Calculated properties

When rhombohedral AgAuAl (space group R3m) is calculated with SevenNet-l3i5 (machine-learned potential), the shear modulus (Hill average) is 17.96 GPa, the Young's modulus (Hill average) is 50.90 GPa, the elastic constant C11 is 107.8 GPa, the elastic constant C12 is 84.78 GPa, the elastic constant C13 is 100.3 GPa and the elastic constant C33 is 198.6 GPa.
When β-Sn3N4 (space group P63/m) is calculated with MACE-MPA-0+D3(BJ) (machine-learned potential), the shear modulus (Hill average) is 36.13 GPa, the Young's modulus (Hill average) is 99.78 GPa, the elastic constant C11 is 189.1 GPa, the elastic constant C12 is 113.8 GPa, the elastic constant C13 is 103.9 GPa and the elastic constant C33 is 237.8 GPa. In the lab, Sn3N4 (γ, spinel, Fd-3m) shows a shear modulus of 64 GPa (nanoindentation).
When monoclinic ZrSn3S6Te2 (space group Cm) is calculated with PET-OMAD-S (machine-learned potential), the shear modulus (Hill average) is 13.84 GPa, the Young's modulus (Hill average) is 36.57 GPa, the Poisson's ratio (Hill average) is 0.321, the longitudinal speed of sound in a polycrystal is 3.293 km/s, the transverse speed of sound in a polycrystal is 1.689 km/s and the elastic Debye temperature is 191.3 K.
When orthorhombic Nb2AsP (space group Imm2) is calculated with PET-MAD-S 1.6 (machine-learned potential), the shear modulus (Hill average) is 93.18 GPa and the Young's modulus (Hill average) is 234.8 GPa.
When trigonal Hf3SSe5 (space group P3m1) is calculated with PBE+D3(BJ), the shear modulus (Hill average) is 27.32 GPa, the Young's modulus (Hill average) is 66.00 GPa, the elastic constant C11 is 125.8 GPa, the elastic constant C12 is 24.42 GPa and the elastic constant C13 is 9.02 GPa.
We ran PET-OMat-S (machine-learned potential) on rhombohedral GaBP2 (space group R3m) and found that its shear modulus (Hill average) is 72.04 GPa, its Young's modulus (Hill average) is 175.6 GPa, its elastic constant C11 is 189.5 GPa, its elastic constant C12 is 46.57 GPa, its elastic constant C13 is 53.28 GPa and its elastic constant C33 is 262.7 GPa.
We ran PBE+U on zincblende magnesium selenide and found that its shear modulus (Hill average) is 16.33 GPa, its Young's modulus (Hill average) is 43.74 GPa, its elastic constant C11 is 72.23 GPa, its elastic constant C12 is 24.74 GPa, its elastic constant C13 is 39.19 GPa and its elastic constant C33 is 57.84 GPa.
We ran PET-OMAD-S (machine-learned potential) on tetragonal ZnPb2 (space group I4/mcm) and found that its shear modulus (Hill average) is 11.72 GPa, its Young's modulus (Hill average) is 32.52 GPa, its elastic constant C11 is 60.41 GPa, its elastic constant C12 is 41.96 GPa, its elastic constant C13 is 42.23 GPa and its elastic constant C33 is 57.42 GPa.
When CdHg4S5 (space group R3m) is calculated with SevenNet-0 (machine-learned potential), the shear modulus (Hill average) is 8.74 GPa, the Young's modulus (Hill average) is 24.66 GPa, the elastic constant C11 is 61.30 GPa, the elastic constant C12 is 39.87 GPa, the elastic constant C13 is 35.43 GPa and the elastic constant C33 is 69.46 GPa.
We ran MACE-MPA-0 (machine-learned potential) on orthorhombic ZrHf3O8 (space group Cmmm) and found that its shear modulus (Hill average) is 98.80 GPa, its Young's modulus (Hill average) is 255.6 GPa, its Poisson's ratio (Hill average) is 0.293, its longitudinal speed of sound in a polycrystal is 6.456 km/s, its transverse speed of sound in a polycrystal is 3.492 km/s and its elastic Debye temperature is 494.8 K.
When monoclinic Sc5InAlN7 (space group Cm) is calculated with PET-OMat-S (machine-learned potential), the shear modulus (Hill average) is 127.7 GPa, the Young's modulus (Hill average) is 313.0 GPa, the Poisson's ratio (Hill average) is 0.226, the longitudinal speed of sound in a polycrystal is 8.612 km/s, the transverse speed of sound in a polycrystal is 5.125 km/s and the elastic Debye temperature is 751.9 K.
When monoclinic CdHg4ZnSe6 (space group Cm) is calculated with PET-OMat-S (machine-learned potential), the shear modulus (Hill average) is 16.17 GPa, the Young's modulus (Hill average) is 43.18 GPa, the Poisson's ratio (Hill average) is 0.335, the longitudinal speed of sound in a polycrystal is 3.084 km/s, the transverse speed of sound in a polycrystal is 1.536 km/s and the elastic Debye temperature is 166.3 K.
We ran DFT (PBE) on trigonal In3Ga3P5As (space group P3m1) and found that its shear modulus (Hill average) is 36.18 GPa, its Young's modulus (Hill average) is 91.06 GPa, its elastic constant C11 is 115.2 GPa, its elastic constant C12 is 37.74 GPa, its elastic constant C13 is 31.64 GPa and its elastic constant C33 is 133.1 GPa.
When PtIr3Sn4 (space group R3) is calculated with PET-OMat-S (machine-learned potential), the shear modulus (Hill average) is 37.19 GPa, the Young's modulus (Hill average) is 102.5 GPa, the elastic constant C11 is 218.3 GPa, the elastic constant C12 is 115.5 GPa, the elastic constant C13 is 114.7 GPa and the elastic constant C33 is 158.0 GPa.
We ran MACE-MPA-0 (machine-learned potential) on tetragonal PbMoO2S (space group P4/mmm) and found that its shear modulus (Hill average) is 51.82 GPa, its Young's modulus (Hill average) is 133.5 GPa, its elastic constant C11 is 266.0 GPa, its elastic constant C12 is 165.5 GPa, its elastic constant C13 is 26.24 GPa and its elastic constant C33 is 119.5 GPa.
When monoclinic Co3NiCu2 (space group Cm) is calculated with EAM (force field), the shear modulus (Hill average) is 65.43 GPa, the Young's modulus (Hill average) is 171.8 GPa, the Poisson's ratio (Hill average) is 0.313, the longitudinal speed of sound in a polycrystal is 5.201 km/s, the transverse speed of sound in a polycrystal is 2.715 km/s and the elastic Debye temperature is 402.9 K.
When orthorhombic BaSc2TiO6 (space group Imm2) is calculated with MACE-MPA-0+D3(BJ) (machine-learned potential), the shear modulus (Hill average) is 53.57 GPa, the Young's modulus (Hill average) is 140.3 GPa, the Poisson's ratio (Hill average) is 0.309, the longitudinal speed of sound in a polycrystal is 6.378 km/s, the transverse speed of sound in a polycrystal is 3.351 km/s and the elastic Debye temperature is 475.5 K.
We ran SevenNet-l3i5 (machine-learned potential) on tetragonal Zn4GeSiO8 (space group I-4) and found that its shear modulus (Hill average) is 41.78 GPa, its Young's modulus (Hill average) is 112.8 GPa, its elastic constant C11 is 156.7 GPa, its elastic constant C12 is 109.9 GPa, its elastic constant C13 is 107.3 GPa and its elastic constant C33 is 165.5 GPa.
When cubic TiCo4Al (space group F-43m) is calculated with EAM (force field), the shear modulus (Hill average) is 59.09 GPa, the Young's modulus (Hill average) is 155.0 GPa, the elastic constant C11 is 198.5 GPa, the elastic constant C12 is 106.2 GPa, the elastic constant C44 is 69.70 GPa and the Poisson's ratio (Hill average) is 0.311.
We ran PET-OMat-S (machine-learned potential) on Rh3PtNi2Al6 (space group P4mm) and found that its shear modulus (Hill average) is 69.86 GPa, its Young's modulus (Hill average) is 185.2 GPa, its elastic constant C11 is 244.3 GPa, its elastic constant C12 is 128.8 GPa, its elastic constant C13 is 157.3 GPa and its elastic constant C33 is 214.1 GPa.
We ran PET-MAD-S 1.6+D3(BJ) (machine-learned potential) on rhombohedral TlGa3AlAs5 (space group R3m) and found that its shear modulus (Hill average) is 34.50 GPa, its Young's modulus (Hill average) is 87.37 GPa, its elastic constant C11 is 113.2 GPa, its elastic constant C12 is 37.49 GPa, its elastic constant C13 is 32.59 GPa and its elastic constant C33 is 129.1 GPa.
We ran SevenNet-0 (machine-learned potential) on tetragonal InGaN2 (space group P-4m2) and found that its shear modulus (Hill average) is 64.62 GPa, its Young's modulus (Hill average) is 168.1 GPa, its elastic constant C11 is 243.8 GPa, its elastic constant C12 is 54.71 GPa, its elastic constant C13 is 115.8 GPa and its elastic constant C33 is 205.7 GPa.
We ran MACE-MPA-0 (machine-learned potential) on monoclinic Mg5MnSe2Te4 (space group Cm) and found that its shear modulus (Hill average) is 13.21 GPa and its Young's modulus (Hill average) is 35.50 GPa.
When Hf2ZrNbO8 (space group Cmmm) is calculated with MACE-MPA-0 (machine-learned potential), the shear modulus (Hill average) is 84.36 GPa, the Young's modulus (Hill average) is 222.4 GPa, the Poisson's ratio (Hill average) is 0.318, the longitudinal speed of sound in a polycrystal is 6.612 km/s, the transverse speed of sound in a polycrystal is 3.415 km/s and the elastic Debye temperature is 486.6 K.
When rhombohedral InAuP2 (space group R3m) is calculated with PET-OMAD-S (machine-learned potential), the shear modulus (Hill average) is 11.69 GPa, the Young's modulus (Hill average) is 33.46 GPa, the elastic constant C11 is 108.8 GPa, the elastic constant C12 is 70.62 GPa, the elastic constant C13 is 65.61 GPa and the elastic constant C33 is 104.1 GPa.
We ran PET-OMAD-S (machine-learned potential) on tetragonal Ba2Sb (space group I4/mmm) and found that its shear modulus (Hill average) is 14.50 GPa, its Young's modulus (Hill average) is 36.34 GPa, its elastic constant C11 is 40.33 GPa, its elastic constant C12 is 11.10 GPa, its elastic constant C13 is 15.81 GPa and its elastic constant C33 is 60.23 GPa.
When trigonal ScInN2 (space group P-3m1) is calculated with PET-OMAD-S (machine-learned potential), the shear modulus (Hill average) is 117.7 GPa, the Young's modulus (Hill average) is 291.8 GPa, the elastic constant C11 is 363.9 GPa, the elastic constant C12 is 105.8 GPa, the elastic constant C13 is 96.51 GPa and the elastic constant C33 is 356.7 GPa.
When monoclinic TiNbVSi6 (space group P2) is calculated with SevenNet-l3i5 (machine-learned potential), the shear modulus (Hill average) is 63.40 GPa and the Young's modulus (Hill average) is 169.1 GPa.
We ran DFT (PBE) on Ruddlesden-Popper Sr2HfO4 (space group I4/mmm) (at 4 gigapascals) and found that its shear modulus (Hill average) is 76.75 GPa, its Young's modulus (Hill average) is 195.0 GPa, its elastic constant C11 is 292.1 GPa, its elastic constant C12 is 54.72 GPa and its elastic constant C13 is 79.85 GPa.
We ran WC on trigonal BeZnSeTe (space group P3m1) (remark: doubtful) and found that its shear modulus (Hill average) is 28.70 GPa, its Young's modulus (Hill average) is 75.07 GPa, its elastic constant C11 is 101.1 GPa, its elastic constant C12 is 45.97 GPa, its elastic constant C13 is 39.72 GPa and its elastic constant C33 is 136.6 GPa.
We ran RPBE on zinc-blende zirconium(IV) carbide (space group F-43m) and found that its shear modulus (Hill average) is 36.33 GPa, its Young's modulus (Hill average) is 100.5 GPa and its energy relative to the rocksalt structure is 586.4 meV/atom. When ZrC (B1, Fm-3m) is measured, the Young's modulus is 400 GPa. When ZrC (Fm-3m) is measured, the shear modulus is 162 GPa.
We ran SevenNet-0 (machine-learned potential) on orthorhombic Ca3In2Bi4 (space group Pnnm) and found that its shear modulus (Hill average) is 9.00 GPa and its Young's modulus (Hill average) is 24.61 GPa.